Within B2GP-PLYP-D3(BJ)//ωB97X-D3(BJ), the gas-phase dissociative electron attachment e⁻ + SbH2(tBu) → SbH(tBu)⁻ + H (remark: not checked against measurements) is found to have a thermochemical threshold energy at 0 K of 1.57 eV. An interstitial H atom neighboring an O interstitial (H$_{\mathrm{i}}$–O$_{\mathrm{i}}$) in monoclinic HfO$_{2}$ (P2$_{1}$/c) (charge +1, at a 3-fold site of O, C1 symmetry, local vibrational mode: the highest of 4, mainly a stretch of O-H) was studied in RPBE at r2SCAN's lattice, where its harmonic wavenumber equals 3449 cm-1. Within RPBE, C (Fd-3m) (in shear on (111) along [1-10], other stresses relaxed) is found to have a true shear stress (at 21% shear strain) of 86.8 GPa, a true shear stress (at 24.5% shear strain) of 94.8 GPa, a true shear stress (at 28% shear strain) of 99.6 GPa, a true shear stress (at 28.9% shear strain) of 99.8 GPa, a true shear stress (at 29.8% shear strain) of 99.3 GPa and a true shear stress (at 30.6% shear strain) of 96.8 GPa. Within CCSD(T)//ωB97X-D3(BJ), gaseous BH(NMe2)2 (name: bis(dimethylamino)borane) is found to have a vertical ionization energy of 7.87 eV. Within HSE06 on r2SCAN geometries, an O atom (bonded to 1 In and 2 Ga at 1.83 to 2.26 Å) in amorphous 1:1:2 indium-gallium-zinc oxide (no defects, quench #2) (remark: such values missed their lab check; a learned potential made the glass) is found to have a quadrupole coupling C_Q of ¹⁷O of 5.76 MHz. Within r2SCAN+rVV10, antipolar orthorhombic (Pbca) Hf0.5Zr0.5O2 with Ce on 6.25% of the cation sites (clamped to the polar phase's (001) plane at -3% biaxial strain, in its own lowest orientation, one quasi-random Hf15Zr15Ce2O64 cell) (remark: not checked against measurements) is found to have an energy relative to the polar Pca21 film of -86.8 meV per formula unit. An interstitial Co atom (Co$_{\mathrm{i}}$) in GaN (total spin moment of 3 μB in the +2 charge state and 2 μB in the +1 charge state) was studied in r2SCAN meta-GGA (remark: such energies were too low in their lab check), where its vertical emission energy if radiative (electron capture at charge +2) equals 1.35 eV and its vertical photoionization energy (hole release from charge +2) equals 1.02 eV. The band of the Ge-H stretch of GeH bonded to three Si (one mode per cell) at the reacting site before the step H* + H* → H2(g) (at neighbouring atoms of two dimers in one row (Si-H and Ge-H)) on otherwise adsorbate-free Si(001)(2×1) (2.4 nm² supercell) was studied in r2SCAN+rVV10, where its harmonic wavenumber equals 2086 cm-1, its anharmonic wavenumber (Morse estimate) equals 2006 cm-1 and its harmonic wavenumber with D in place of H equals 1485 cm-1. Within CCSD(T)//ωB97X-D3(BJ), gaseous RuI3 (name: ruthenium triiodide) (remark: not checked against measurements; a ground state's spin is unsure) is found to have an adiabatic ionization energy of 8.41 eV. Si on Ga's site next to a vacancy of Ga in InGaZnO4 (P2/m) (Ga and Zn ordered in rows, charge -1, spin 1/2, about C1 symmetry, nucleus: O with 2 Ga at 1.89 to 2.20 Å and 2 Zn at 1.98 to 1.99 Å, 2.55 Å from the atom with the most spin) was studied in r2SCAN on HSE06 geometries (remark: this charge is never the stable one), where its net spin on the atom (in its Voronoi cell) equals 0.093 electrons. Within PBE0-D3(BJ) on r2SCAN+rVV10 geometries, the reaction Ti-O + H2O → Ti-OH + H-O of one molecule with one Ti-O bond in glassy TiO$_{2}$ (attack at the Ti of one TiO6 unit, 1.77 Å bond taken as typical, leaving O shared by 2 Ti with a bridging angle of 155°) (remark: barely checked against measurements; a learned potential made the glass; other bonds change too; probably about 0.2 eV too low, to judge by coupled cluster on molecules; the search is unsure in glasses with a metal; the attacked bond doesn't fully break) is found to have a transition-state energy (relative to the free gas and the empty glass) of 1.05 eV. Al(acac)(CH3)2 adsorbed on Mo(321) (acac: acetylacetonate) was studied in detailed balance with unit sticking on r2SCAN+rVV10//rev-vdW-DF2 (remark: the same calculation in rev-vdW-DF2 missed its lab check on binding energies; some starts fell apart, so it may be short-lived), where its log10 of the desorption rate constant in s⁻¹ (200 °C) equals -23.6, its log10 of the desorption rate constant in s⁻¹ (300 °C) equals -16.0 and its log10 of the desorption rate constant in s⁻¹ (400 °C) equals -10.6. Within r2SCAN meta-GGA, an Ag atom occupying an Al lattice site (AgAl) in ScAl$_{3}$ (Pm$\bar{3}$m) is found to have a Bader charge of Ag of -1.29 e, a magnetic moment of Ag of 0.0 μB, a relaxation volume of 2.3 Å³, a shortest Ag-Al distance of 2.86 Å and a shortest Ag-Sc distance of 2.95 Å. A vacancy of Si in 3C-SiC (F-43m) (in its lowest form at each charge) was studied in DD-r2SCAN (remark: the spin is unsure; not checked against measurements), where its lowest principal value of the elastic dipole (positive if it expands the crystal) (charge 0) equals 3.8 eV, its middle principal value of the elastic dipole (positive if it expands the crystal) (charge 0) equals 6.1 eV and its highest principal value of the elastic dipole (positive if it expands the crystal) (charge 0) equals 6.1 eV. Within rev-vdW-DF2, the band of the O-H stretch of OH bonded to Si (2 modes per cell) on a-SiO$_{2}$ with 4.1 surface OH sites per nm² (1.5 nm² supercell) (remark: one small patch, and a learned potential made the glass) is found to have a mean length of the stretching bonds of 0.970 Å. Within RPBE + Boltzmann transport with electron-phonon scattering, Rh2As (Fm-3m) (remark: the same calculation in r2SCAN missed its lab check on Hall coefficients for a constant mean free path) is found to have an ordinary weak-field Hall coefficient at 295 K (negative if electron-like) of 2.87 ×10⁻¹⁰ m³/C and a phonon-limited Hall mobility at 295 K of 57 cm²/(V s). HCOOH* → CHOH* + O* on Ru(10$\bar{1}$1) was studied in rev-vdW-DF2 (remark: this method missed its lab check), where its activation barrier from the adsorbed reactant equals 0.57 eV and its energy of the transition state relative to the gas-phase reactant equals -0.51 eV. Within DFT (PBEsol), L10 InMg is found to have a lattice constant a of 3.217 Å and a lattice constant c of 4.343 Å. Measurements on InMg (P4/mmm) find a = 3.239, c = 4.392 Å (diffraction). The reaction Si-Si + HF → Si-F + H-Si of one molecule with one Si-Si bond in Si-rich hydrogenated amorphous silicon nitride (a-SiN:H, 13 at.% H, Si$_{52}$N$_{56}$H$_{16}$ supercell) (representative site, bond length 2.34 Å, first shell of attacked Si: 3 N + 1 Si, first shell of leaving Si: 3 N + 1 Si at 94°, 101°, 129° to the bond) was studied in transition-state theory on r2SCAN+rVV10 (remark: not checked against measurements; the glass is a bond-switching model; other bonds change too; the highest of 2 saddles; no tunnelling or back reaction), where its log10 of the prefactor in s⁻¹ (including the zero-point term, 900 °C) equals 13.2. the reactant complex for gas-phase oxidative addition of N2H4 to RhCl(PF3) to give Rh(NH2)2Cl(PF3) (spin triplet) was studied in r2SCAN-D4//ωB97X-D3(BJ) (remark: not checked against measurements), where its enthalpy at 298 K relative to the separated reactants equals -115.4 kJ/mol. Rh(CH$_{2}$CHCH$_{2}$)$_{2}$(a) → Rh(CH$_{2}$CHCH$_{2}$)(a) + CH$_{2}$CHCH$_{2}$(a) on the rhodium (111) surface was studied in rev-vdW-DF2 (remark: this method puts whole depositions too far uphill), where its reaction energy (each species adsorbed separately) equals -0.19 eV. Within r2SCAN meta-GGA, W at the (221)[1$\bar{1}$0] Σ9 STGB of fcc Cu (replacing Cu, 2.61 solute atoms per nm²) is found to have a shortest W-Cu distance of 2.53 Å, a Bader charge of the W solute of 0.57 e and an expansion normal to the boundary, relative to the clean one of 0.09 Å. polar orthorhombic (Pca21) Hf0.5Zr0.5O2 with Sb on 12.5% of the cation sites and compensating vacancies on 3.12% of the O sites (stress-free, one quasi-random Hf14Zr14Sb4O62 cell, single domain, axis 1 the long one and 3 along the polarization as counted from fluorite) was studied in r2SCAN+rVV10 (remark: not checked against measurements; uncertain, as one strain is very soft), where its piezoelectric constant d31 equals -5.6 pm/V, its piezoelectric constant d32 equals -2.4 pm/V, its piezoelectric constant d15 equals -15.2 pm/V and its piezoelectric constant d24 equals 9.2 pm/V. The (0001) I3 (T2) stacking fault in InAs (P6$_{3}$mc) was studied in r2SCAN meta-GGA (remark: not checked against measurements), where its fault energy equals -30.2 mJ/m² and its fault energy before relaxation equals -29.4 mJ/m².